Computed values

According to DFT-PBEsol, Co (Fm-3m) (spin-polarized, FM) has a V/N of 10 Å^3/atom. When Co (Fm-3m) is measured, the volume is 11.17 Å³/atom (diffraction).
According to DFT (LDA), ThGa2 (P6/mmm) (biaxially strained by -1.5% in the (0001) plane) has a V/N of 21 Å^3/atom. In the lab, unstrained ThGa2 (P6/mmm) shows a volume of 22.17 Å³/atom (diffraction).
At the MACE-MPA-0 (machine-learned potential) level, SnGe2SiO8 (C2/m) (biaxially strained by +1% in the (001) plane) shows a V/N of 10 Å^3/atom.
At the DFT-PBEsol level, rocksalt BaSe (Fm-3m) (uniaxial strain ε = +1.2% along [111]) shows a V/N of 35 Å^3/atom. In experiments on unstrained BaSe (Fm-3m), the volume is 35.94 Å³/atom (diffraction).
According to DFT-PBE, Ca2SnTiO6 (Amm2) has a V/N of 13 Å^3/atom.
According to Stillinger-Weber (force field), CdHgTe2 (P3m1) (+0.5% uniaxial strain along [11-20]) has a V/N of 34 Å^3/atom.
According to DFT-PBEsol, BaSrTiZrO6 (F-43m) (-2.4% biaxial strain in the (001) plane) has a V/N of 13 Å^3/atom.
At the DFT-PBEsol level, Ga (I-43d) (+1.6% uniaxial strain along [111]) shows a V/N of 18 Å^3/atom. In experiments on unstrained Ga (Cmcm), the volume is 18.63 Å³/atom (220 K, diffraction).
According to PET-OMat-S (machine-learned potential), Sn3Ge5 (P3m1) has a V/N of 29 Å^3/atom.
At the PET-OMAD-S (machine-learned potential) level, TiSi (Cmmm) (+2% uniaxial strain along [001]) shows a V/N of 14 Å^3/atom.
According to DFT (LDA), In3GaSb4 (P-43m) has a V/N of 32 Å^3/atom.
At the LAK level, KScHf2O6 (Amm2) shows a V/N of 14 Å^3/atom.